Computed values

When NbSiC₂ in Pmc2₁, no. 26 is calculated with PET-MAD-S 1.6 (machine-learned potential), the mean atomic volume is 12 Å3/atom.

We ran DFT (r2SCAN) on the Zr-Co compound Zr₂Co in I4/mmm, no. 139 and found that its mean atomic volume is 19 Å3/atom. In the lab, Zr2Co (I4/mcm) shows a volume of 18.62 Å³/atom (diffraction).

We ran PET-MAD-S 1.6 (machine-learned potential) on Al₂InNP₂ in P3m1, no. 156 and found that its mean atomic volume is 19 Å3/atom.

We ran r2SCAN+rVV10 on wurtzite ZnS and found that its mean atomic volume is 19 Å3/atom. As measured, it has a volume of 19.81 Å³/atom (diffraction).

We ran DFT (r2SCAN) on LuLaCa₄Ge₂N₂ in P4/mmm, no. 123 ((2+2) SL) and found that its mean atomic volume is 22 Å3/atom.

We ran DFT (PBEsol) on Ge₂AsP in Amm2, no. 38 ((1+1) SL) and found that its mean atomic volume is 19 Å3/atom.

When the Ir-Pt-Cu compound IrPtCu in C2/m, no. 12 is calculated with MACE-MPA-0 (machine-learned potential), the mean atomic volume is 14 Å3/atom.

When AlSiSb in P3m1, no. 156 is calculated with hybrid DFT (HSE06), the mean atomic volume is 26 Å3/atom.

When TaCoIr in Pmmm (1 + 1 superlattice) is calculated with DFT (PBEsol), the mean atomic volume is 14 Å3/atom.

We ran PET-MAD-S 1.6+D3(BJ) (machine-learned potential) on 4H-SnSe2 in P63mc and found that its mean atomic volume is 26 Å3/atom. As measured, SnSe2 (P-3m1) has a volume of 25.73 Å³/atom (diffraction).

We ran hybrid DFT (HSE06) on Rh2PtTi4 in R-3m and found that its mean atomic volume is 16 Å3/atom.

We ran OFR2 on calcium oxide (CaO₂) in I4/mmm, no. 139 and found that its mean atomic volume is 12 Å3/atom.

We ran DFT (PBEsol) on rubidium silver gold carbide (Rb₂AgAuC₄) in Pmmm, no. 47 ((1+1) SL) and found that its mean atomic volume is 26 Å3/atom.

We ran DFT (PBEsol) on Ta2NiRh in Pmm2 (3 + 3 superlattice) and found that its mean atomic volume is 15 Å3/atom.

When potassium zirconium titanium oxide (K₂ZrTiO₆) in P2/m, no. 10 ((2+2) SL) is calculated with DFT (PBEsol), the mean atomic volume is 13 Å3/atom.

When the Zr-Ga-Sn compound ZrGaSn₂ in I4/mmm, no. 139 is calculated with DFT (PBEsol), the mean atomic volume is 21 Å3/atom.